{"formula": "Al3In3N4P2", "sg": "P3m1, trigonal", "case": "neutral antisite In on the Al sublattice (next to 3 N and 1 P), 36-atom simulation cell", "xc": "rSCAN", "electronic density of states near the Fermi level (within about 0.4 eV) [states/eV per atom]": 0.073}
{"formula": "ZnAu", "sg": "R-3m, rhombohedral", "xc": "AM05", "electronic density of states near the Fermi level (within about 0.4 eV) [states/eV per atom]": 0.277}
{"formula": "Au", "sg": "Cmcm", "case": "Ag substituting for Au, under +0.8% of biaxial strain in the (11-20) plane, 6.25% Ag", "xc": "PBE", "remark": "doubtful: the k-mesh, or the interpolation on it, may be too coarse", "electronic density of states near the Fermi level (within about 0.4 eV) [states/eV per atom]": 0.315}
{"formula": "antifluorite Rh2As", "case": "P on the As site, 1/8 substitution", "xc": "r2SCAN+rVV10", "electronic density of states near the Fermi level (within about 0.4 eV) [states/eV per atom]": 0.365}
{"formula": "barium silicide (BaSi2)", "sg": "Fddd, orthorhombic", "xc": "PBEsol", "electronic density of states near the Fermi level (within about 0.4 eV) [states/eV per atom]": 0.322}
{"formula": "ThCr2Si2-type Ni2KSe2", "sg": "I4/mmm, tetragonal", "xc": "PBE", "electronic density of states near the Fermi level (within about 0.4 eV) [states/eV per atom]": 1.127}
{"formula": "WNbS2Se2", "sg": "P-6m2, hexagonal", "xc": "PBE+D3(BJ)", "remark": "doubtful", "electronic density of states near the Fermi level (within about 0.4 eV) [states/eV per atom]": 0.417}
{"formula": "CoRh", "sg": "P-6m2, hexagonal", "case": "Ni on the Co site, 1/18 substitution", "xc": "r²SCAN", "electronic density of states near the Fermi level (within about 0.4 eV) [states/eV per atom]": 0.825, "near-EF spin polarization [%]": -41.74, "total spin moment ms of the cell [Bohr magnetons]": 47.96, "largest on-site spin moment [Bohr magnetons]": 2.172}
{"formula": "TiZrSi4", "sg": "Pmmn, orthorhombic", "xc": "PBEsol", "electronic density of states near the Fermi level (within about 0.4 eV) [states/eV per atom]": 0.259}
{"formula": "CoNiAl2", "sg": "P2/m", "xc": "PBE", "electronic density of states near the Fermi level (within about 0.4 eV) [states/eV per atom]": 0.735, "near-EF spin polarization [%]": -33.07, "largest on-site spin moment [Bohr magnetons]": 0.739}
{"formula": "Sn2Cu5Ag", "sg": "Pmm2, orthorhombic", "case": "In on the Ag site, 1/4 substitution", "xc": "PBEsol", "electronic density of states near the Fermi level (within about 0.4 eV) [states/eV per atom]": 0.242}
{"formula": "Mo4BCP2", "sg": "P-3m1, trigonal", "case": "S on the P site, 1/8 substitution", "xc": "PBE", "electronic density of states near the Fermi level (within about 0.4 eV) [states/eV per atom]": 0.650}
{"formula": "TiTaC2", "sg": "P4/mmm", "case": "neutral Ta vacancy, 32-atom cell", "xc": "PBE", "electronic density of states near the Fermi level (within about 0.4 eV) [states/eV per atom]": 0.271}
{"formula": "ReTiSr2O6", "sg": "Fm-3m, cubic", "xc": "PBEsol", "electronic density of states near the Fermi level (within about 0.4 eV) [states/eV per atom]": 0.363, "near-EF spin polarization [%]": 15.13, "largest on-site spin moment [Bohr magnetons]": 0.938}
{"formula": "cobalt monoboride (CoB)", "sg": "Pnma, orthorhombic", "case": "Fe on the Co site, 25% Fe substitution", "xc": "r2SCAN+rVV10", "electronic density of states near the Fermi level (within about 0.4 eV) [states/eV per atom]": 0.402, "near-EF spin polarization [%]": -26.01, "total spin moment ms of the cell [Bohr magnetons]": 1.026, "largest on-site spin moment [Bohr magnetons]": 1.704}
{"formula": "B2 cobalt monoaluminide", "case": "Ni on the Co site, 25% Ni substitution", "xc": "PBE", "electronic density of states near the Fermi level (within about 0.4 eV) [states/eV per atom]": 0.516, "near-EF spin polarization [%]": 16.31, "total spin moment ms of the cell [Bohr magnetons]": 0.844, "largest on-site spin moment [Bohr magnetons]": 0.285}
{"formula": "Si4C3Ge", "sg": "Pm, monoclinic", "case": "Ga on the Si site (next to 4 C), 1/16 substitution", "xc": "PBEsol", "electronic density of states near the Fermi level (within about 0.4 eV) [states/eV per atom]": 0.079}
{"formula": "MoW3Si8", "sg": "Cmmm, orthorhombic", "case": "neutral vacancy on the Si sublattice (next to 3 Mo, 5 Si and 2 W), 36-atom simulation cell", "xc": "r²SCAN", "electronic density of states near the Fermi level (within about 0.4 eV) [states/eV per atom]": 0.285}
{"formula": "PtMnSb", "sg": "P42/mmc, tetragonal", "xc": "WC", "electronic density of states near the Fermi level (within about 0.4 eV) [states/eV per atom]": 0.505, "near-EF spin polarization [%]": -18.35, "largest on-site spin moment [Bohr magnetons]": 3.974, "experiment": "PtMnSb (F-43m): ordered moment = 4.02 μB (for Mn, XMCD sum rules)"}
{"formula": "Nb5C2N3", "sg": "P-6m2, hexagonal", "xc": "LDA", "electronic density of states near the Fermi level (within about 0.4 eV) [states/eV per atom]": 0.407}
{"formula": "NbTaHfC3", "sg": "P3m1, trigonal", "case": "neutral antisite Ta on the Hf sublattice, 24-atom simulation cell", "xc": "PBEsol", "electronic density of states near the Fermi level (within about 0.4 eV) [states/eV per atom]": 0.311}
{"formula": "In3P2As", "sg": "P-3m1, trigonal", "xc": "LDA", "electronic density of states near the Fermi level (within about 0.4 eV) [states/eV per atom]": 0.475}
{"formula": "Li4NiHg2Sn", "sg": "R3m", "case": "Co substituting for Ni, 1 in 4", "xc": "WC", "electronic density of states near the Fermi level (within about 0.4 eV) [states/eV per atom]": 0.394, "near-EF spin polarization [%]": -10.46, "total spin moment ms of the cell [Bohr magnetons]": 1.022, "largest on-site spin moment [Bohr magnetons]": 1.007}
{"formula": "IrCu5Al6", "sg": "Pmmm", "case": "neutral Cu vacancy (next to 8 Al, 5 Cu and 1 Ir), 24-atom cell", "xc": "r²SCAN", "electronic density of states near the Fermi level (within about 0.4 eV) [states/eV per atom]": 0.231}
{"formula": "TiVMn2B2", "sg": "Fmm2", "xc": "PBE", "electronic density of states near the Fermi level (within about 0.4 eV) [states/eV per atom]": 0.860, "near-EF spin polarization [%]": 1.89, "largest on-site spin moment [Bohr magnetons]": 0.213}
{"formula": "Ni16Ta6Si7", "sg": "Fm-3m, cubic", "case": "Ge on the Si site (site 1 of 2), 1/7 substitution", "xc": "PBE", "electronic density of states near the Fermi level (within about 0.4 eV) [states/eV per atom]": 0.643}
{"formula": "Al3CuPt", "sg": "P-3m1, trigonal", "case": "Zn on the Al site (next to 6 Al, 1 Cu and 4 Pt), 1/18 substitution", "xc": "PBE", "electronic density of states near the Fermi level (within about 0.4 eV) [states/eV per atom]": 0.181}
{"formula": "Si4Ge3C", "sg": "P-43m", "case": "neutral Ge-on-C antisite, 64-atom cell", "xc": "PBEsol", "electronic density of states near the Fermi level (within about 0.4 eV) [states/eV per atom]": 0.097}
{"formula": "NiCo5Fe6", "sg": "Pmmm, orthorhombic", "case": "Cu on the Fe site (next to 6 Co and 2 Ni), 16.7% Cu substitution", "xc": "PBEsol", "electronic density of states near the Fermi level (within about 0.4 eV) [states/eV per atom]": 0.790, "near-EF spin polarization [%]": -57.29, "total spin moment ms of the cell [Bohr magnetons]": 22.61, "largest on-site spin moment [Bohr magnetons]": 2.730}
{"formula": "Mo2NbCN2", "sg": "P3m1, trigonal", "case": "neutral interstitial N, 24-atom simulation cell", "xc": "r²SCAN", "electronic density of states near the Fermi level (within about 0.4 eV) [states/eV per atom]": 0.289}
{"formula": "ZrSnS2Se2", "sg": "P2/m", "case": "P substituting for Se, 25% P", "xc": "optB88-vdW", "remark": "doubtful", "electronic density of states near the Fermi level (within about 0.4 eV) [states/eV per atom]": 0.349}
{"formula": "NiPtCoFe", "sg": "Pmmm, orthorhombic", "xc": "PBEsol", "electronic density of states near the Fermi level (within about 0.4 eV) [states/eV per atom]": 0.846, "near-EF spin polarization [%]": -38.52, "largest on-site spin moment [Bohr magnetons]": 2.847}